Simulation summary

Formula & Space group & Case & Functional & Volume [Å³/atom] & experiment \\
\hline
tetragonal TiCo2Al2 & #107 & uniaxially strained by +1% along [100] & PET-OMAD-S (machine-learned potential) & 12 & - \\
Ti3Nb2Al3 & P63/mcm & - & PET-OMAD-S (machine-learned potential) & 17 & - \\
Y2Ni12As7 & P-6 & - & PBE & 14 & - \\
monoclinic Ta4Nb2N3 & #12 & - & MACE-MPA-0 (machine-learned potential) & 14 & - \\
In4NPAs2 & Pm & +1.2% uniaxial strain along [010] & GFN1-xTB (tight binding) & 24 & - \\
tetragonal Cu2NF & #115 & - & r2SCAN & 12 & - \\
trigonal W4Se7Te & #156 & (0001)-plane biaxial strain: +2% & PBE+D3(BJ) & 21 & - \\
Pb2Sn2TeSSe2 & P4/mmm & +0.75% biaxial strain in the (100) plane & PET-OMat-S (machine-learned potential) & 30 & - \\
LaLuAl2O6 & P4/mmm & at 3 GPa & PET-OMat-S (machine-learned potential) & 10 & - \\
trigonal zinc germanium nitride & #156 & (0001)-plane biaxial strain: +1.5% & PET-OMat-S+D3(BJ) (machine-learned potential) & 12 & unstrained ZnGeN2 (Pna21): volume 11.40 Å³/atom (diffraction) \\
Cd2Hg5Se7 & R3m & - & PBEsol & 29 & - \\
rock-salt TiN & Fm-3m & +1% uniaxial strain along [111] & PBE & 10 & unstrained TiN (Fm-3m): volume 9.49 Å³/atom (diffraction) \\
rhombohedral PbGa5P4 & #160 & - & RPBE & 23 & - \\
orthorhombic InAl2N3 & #36 & (001)-plane biaxial strain: +2% & r2SCAN & 12 & - \\
MgO & Fm-3m & -3% uniaxial strain along [111] & PBE & 9 & unstrained MgO (Fm-3m): volume 9.34 Å³/atom (300 K, diffraction) \\
orthorhombic CdZnSSe & #25 & (010)-plane biaxial strain: +1% & PBEsol & 24 & - \\